OsSbSe [P21/c], (010) surface, 9.5 Å film | HSE (remark: doubtful: the k-mesh, or the interpolation on it, may be too coarse) | vacuum work function 4.8 eV
GaAlS3(100) surface [C2/m, monoclinic], thickness t = 15.1 Å | revPBE | E_vac − E_VBM 6.2 eV
La3VO6 [P-62m, hexagonal] | GGA-PBEsol | largest local spin magnetic moment μ_spin 1.614 μB
Sn4SiGeN8 [Pm] | MACE-MPA-0 (machine-learned potential) | Hill shear modulus 38.58 GPa | Young's modulus E in the Hill approximation 106.0 GPa | Poisson's ratio ν_H in the Hill approximation 0.373 | Vickers hardness (empirical model) 5.826 GPa
CaSbAsO6 [P312, trigonal] | MACE-MPA-0+D3(BJ) (machine-learned potential) | atomic volume 13 Å³/atom
Cs2SnI6 [Fm-3m, cubic] | GGA-PBEsol (remark: doubtful: the run may have ended in a false, metastable or unconverged electronic or spin state) | Hill shear modulus 3.48 GPa | Young's modulus E in the Hill approximation 9.49 GPa | c11 12.73 GPa | c12 10.98 GPa | Poisson's ratio ν_H in the Hill approximation 0.363
MgSiO3 [C2/m, monoclinic] | GGA-PBEsol | atomic volume 9 Å³/atom [lab value: MgSiO3 (Pbca): volume = 10.40 Å³/atom (diffraction)]
TiSiC2(10-10) surface [P63mc, hexagonal], thickness t = 11.2 Å | GGA-PBE (remark: doubtful: it includes the strain energy of another functional's geometry) | surface energy γ 1.9 J m⁻²
MgTe [Fm-3m] | PBE0@PBE | computed min. direct gap 3.650 eV [lab value: MgTe (F-43m): band gap = 3.6 eV]
La2BiO2 [I4/mmm, tetragonal], neutral hydrogen interstitial (H_i), supercell size: 25 atoms, reference: pure elements | SevenNet-l3i5 (machine-learned potential) | formation energy E_f 0.7 eV
Al2TeSe [R3m, rhombohedral], neutral vacancy on the tellurium sublattice (VTe), supercell size: 28 atoms, reference: pure elements | PBE+D3(BJ) | formation energy E_f 1.9 eV
InS [C2/m] | PBE+D3(BJ) | directionally averaged hole effective mass (harmonic mean) 0.316 m₀
InAlSb2 [I-42d, tetragonal], neutral aluminum-on-antimony antisite (AlSb), supercell size: 32 atoms, reference: pure elements | PET-OMAD-S+D3(BJ) (machine-learned potential) | formation energy E_f 2.2 eV
HfTiO4(010) surface [P21212, orthorhombic], thickness t = 5.1 Å | GGA-PBE (remark: doubtful: it includes the strain energy of another functional's geometry) | surface energy γ 1.0 J m⁻²
tetragonal perovskite BaTiO3, neutral vacancy on the oxygen sublattice (VO) (next to 1 Ti), supercell size: 30 atoms | vdW-DF (remark: doubtful: the moment doesn't fit the electron count, so bands are partly filled on this k-mesh) | net spin magnetization integrated over the cell 1.617 μB | largest local spin magnetic moment μ_spin 0.225 μB
Na6ZnSn2(010) surface [C2/m, monoclinic], thickness t = 5.4 Å | r²SCAN | vacuum work function 2.3 eV
willemite-II Si3N4, vanadium substitutional on silicon, 1 of 12 replaced | GGA-PBE | cell length a 6.533 angstrom | average distance from the dopant site to its 4 nearest neighbors 1.880 angstrom | change in cell volume per atom 2.097 %
WMoSSe3 [P3m1] | PBE+D3(BJ) | computed largest E_g near the Fermi energy 0.742 eV | computed E_LUMO − E_HOMO 0.742 eV
Li2PtF6(001) surface [P42/mnm, tetragonal], thickness t = 4.6 Å | DFT-LDA | surface energy γ 0.6 J m⁻²
Ag2CuIn(100) surface [I-4m2, tetragonal], thickness t = 8.1 Å | GGA-PBEsol (remark: doubtful) | DOS near E_F (about ±0.2 eV) 0.317 states/eV per atom
ZnO [P42/mnm, tetragonal] | mBJ | computed largest E_g near the Fermi energy 2.587 eV | computed E_LUMO − E_HOMO 2.587 eV [lab value: ZnO (P63mc): band gap = 3.37 eV (powder, 10 K, photoluminescence)]
CoNiSi2(100) surface [P21, monoclinic], thickness t = 13.2 Å | GGA-PBEsol | surface energy γ 2.2 J m⁻²
Sc4AlInN6 [Cmmm] | GGA-PBE | K_0 193 GPa
TiTaC2(10-10) surface [R-3m, rhombohedral], thickness t = 3.6 Å | GGA-PBEsol | mean NN distance 2.053 angstrom | height difference between the highest and lowest nuclei in the film 2.311 angstrom | shortest nearest-neighbor distance 2.038 angstrom
Mg2Sn5GeO8 [Pm, monoclinic] | HSE06@PBE | computed bandgap energy 1.1 eV
hexagonal close-packed Pb(0001) surface, thickness t = 8.7 Å | GGA-PBEsol | vacuum work function 4.2 eV [lab value: Pb (Fm-3m): work function = 3.94 eV (contact potential)]
YIn3N4 [Pm-3m, cubic] | DFT-LDA (remark: doubtful: the average over energy may be far from the value at the Fermi level itself, and can even change the other way) | DOS near E_F (about ±0.4 eV) 0.244 states/eV per atom
YPaO4(110) surface [I41/amd, tetragonal], thickness t = 7.5 Å | SCAN | computed min. direct gap 3.430 eV
Al2PAs [R3m], (11-20) surface, 4.0 Å film | GGA-PBE | mean NN distance 2.342 angstrom | height difference between the highest and lowest nuclei in the film 2.578 angstrom | shortest nearest-neighbor distance 2.306 angstrom
Ga3P2As(110) surface [Cmc21, orthorhombic], thickness t = 11.4 Å | r2SCAN+D3(BJ) | conduction band minimum below the vacuum level 3.9 eV
SnCSi4 [P1, triclinic] | revPBE (remark: doubtful: it includes the strain energy of another functional's geometry) | heat of formation 0.2 eV atom⁻¹
Bi4S3Te3 [C2/m], sheet, 1 layer | DFT-LDA | E_vac − E_VBM 6.0 eV